Computed values

| formula | symmetry | case | functional | remark | result | observed |
|---|---|---|---|---|---|---|
| Na5PH2 | P4/mmm, #123 | - | PBE+D3(BJ) | without LO-TO splitting | maximum zone-center phonon frequency (no LO-TO splitting) 759 cm⁻¹ | - |
| LiOH | P4/nmm, #129 | - | PBEsol+D3(BJ)-ATM | - | static k value 7.9 | - |
| Pb4S3Se | R-3m, #166 | -3% biaxial strain in the (0001) plane | DFT-PBEsol | - | εzz (z normal to the (0001) plane) 3.300 % | - |
| AuSn8Sb | C222, #21 | +4.5% biaxial strain in the (100) plane | DFT-PBE | doubtful | N(E) within ~0.2 eV of EF 0.565 states/eV per atom; elastic strain energy 19.25 meV atom⁻¹ | - |
| TiSiO4 | Cmmm, #65 | - | HSE03 | - | computed minimum direct band gap 2.361 eV | - |
| LuAl3O6 | R3 | - | mBJ | - | electron effective mass 0.44 m0 | - |
| 2H-WSe2 | - | +2.4% biaxial strain in the (0001) plane | vdW-DF-C09 | - | mean atomic volume 21.1 Å3/atom | unstrained WSe2 (P63/mmc): volume = 20.26 Å³/atom (diffraction) |
| Ga2AlAs3 | Imm2, #44 | - | DFT-PBEsol | - | mean atomic volume 22.8 Å3/atom | - |
| KCu3MnS4 | P-43m | -0.75% biaxial strain in the (001) plane | DFT-PBEsol | - | N(E) within ~0.2 eV of EF 0.576 states/eV per atom; DOS spin polarization near EF 100 %; maximum spin magnetic moment on a single atom 2.562 μB; elastic strain energy 0.187 meV atom⁻¹; average in-plane normal stress (+ tensile, − compressive) -0.183 GPa | - |
| W3Zr2N5 | R-3m, #166 | - | DFT-PBE | - | N(E) within ~0.2 eV of EF 0.467 states/eV per atom | - |
| CuAu-type InGaP2 | - | - | SevenNet-0 (machine-learned potential) | - | Hill-averaged shear modulus GH 28.07 GPa; E_Hill 73.69 GPa; elastic tensor component C11 104.9 GPa; elastic tensor component C12 40.79 GPa; elastic tensor component C13 49.90 GPa; elastic tensor component C33 99.65 GPa | - |
| In2Ga3AlSb6 | P3m1, #156 | - | PBE0 | doubtful: the step to a band edge, which was taken from another method's bands, may not hold here | computed band-gap energy 0.90 eV | - |
| In2SeS | R3m | at 6 GPa | PBE+D3(BJ) | - | min. optical phonon freq. at Γ (imag. as negative) 44.96 cm⁻¹ | - |
| AgBiSCl2 | Cmcm, #63 | - | rev-vdW-DF2 | - | cell parameter a 4.012 angstrom; lattice parameter b 13.69 angstrom; unit-cell edge length c 8.713 angstrom; density 5.826 g/cm3; mean nearest-neighbor separation 2.654 angstrom | a = 3.971, b = 13.712, c = 8.824 Å (diffraction, on the paper's own axes) |
| IrPt2PdSi4 | Pm | - | DFT-PBEsol | - | computed band-gap energy 0.00 eV | - |
| bronze-phase TiO2 | - | at 6 GPa | DFT (r2SCAN) | - | computed minimum direct band gap 3.500 eV | TiO2 (anatase, I41/amd) at ambient pressure: smallest direct gap = 3.5 eV |
| K3Cl2Br | P-3m1, #164 | -1% biaxial strain in the (0001) plane | LDA (VWN) | - | hole effective mass mh* harmonically averaged over directions 1.340 m0 | - |
| Pb2NbTiO6 | Pmm2 | - | DFT (r2SCAN) | - | computed band-gap energy 0.00 eV | - |
| TaVSe5 | Pm, #6 | on the lattice of TaNbSe5 | TPSS | - | N(E) within ~0.2 eV of EF 0.394 states/eV per atom; DOS spin polarization near EF 58.11 %; maximum spin magnetic moment on a single atom 1.791 μB | - |
| GaAl7P8 | R3m, #160 | +1% biaxial strain in the (11-20) plane | PET-MAD-S 1.6+D3(BJ) (machine-learned potential) | - | mean atomic volume 20.5 Å3/atom | - |
| AlB3As4 | C2/m, #12 | - | LAK | doubtful: it includes the strain energy of another functional's geometry | ΔEf 0.04 eV/atom | - |
| ScGa2AlO6 | Cm, #8 | - | RPBE | - | electron effective mass 0.37 m0 | - |
| LuScSi2O7 | C2, #5 | at 2 GPa | DFT-PBEsol | - | computed minimum direct band gap 4.851 eV | - |
| SnSi9 | I-4m2, #119 | +0.5% uniaxial strain along [001] | PBE0 | - | computed minimum direct band gap 1.522 eV | - |
| Ti4GeSi7 | C2 | +2% uniaxial strain along [001] | PET-OMat-S (machine-learned potential) | - | elastic strain energy 4.615 meV atom⁻¹; uniaxial stress (tension positive) 4.999 GPa | - |
| InGa2P2Sb | P3m1, #156 | on the lattice of InGa2As2Sb | DFT-PBEsol | - | mean nearest-neighbor separation 2.526 angstrom; ⟨d⟩ from the P site to its 4 NNs 2.517 angstrom | - |
| Mg2ZnO3 | Immm, #71 | +4.5% biaxial strain in the (001) plane | DFT-PBEsol | - | maximum distance from Zn to its first-shell neighbors 2.210 angstrom; εzz (z normal to the (001) plane) -2.193 % | - |
| NiCu | Pmmn, #59 | +1.5% biaxial strain in the (001) plane | DFT-PBEsol | - | cell parameter a 2.518 angstrom; lattice parameter b 4.138 angstrom; unit-cell edge length c 4.244 angstrom; density 9.181 g/cm3; mean nearest-neighbor separation 2.444 angstrom; shortest Ni–neighbor distance in the first coordination shell 2.444 angstrom | - |
| hexagonal MoP | - | - | DFT-PBE | - | cell parameter a 3.241 angstrom; unit-cell edge length c 3.194 angstrom; density 7.251 g/cm3; mean nearest-neighbor separation 2.460 angstrom; shortest P–neighbor distance in the first coordination shell 2.460 angstrom; maximum distance from P to its first-shell neighbors 2.460 angstrom | a = 3.23, c = 3.2 Å (WC type), density = 7.34 g/cm³ |
| Ag2CuAl | P3m1, #156 | - | EAM (force field) | - | mean atomic volume 15.8 Å3/atom | - |
| CaMnSi | P4/nmm, #129 | - | DFT (LDA) | - | N(E) within ~0.2 eV of EF 0.755 states/eV per atom; DOS spin polarization near EF 6.61 %; maximum spin magnetic moment on a single atom 1.723 μB | ordered moment = 3.27 μB (powder, for Mn, neutron diffraction) |
| L10 NiZn | P4/mmm, #123 | +0.5% uniaxial strain along [110] | DFT-PBE | - | mean atomic volume 12.1 Å3/atom | unstrained NiZn (P4/mmm): volume = 12.19 Å³/atom (diffraction) |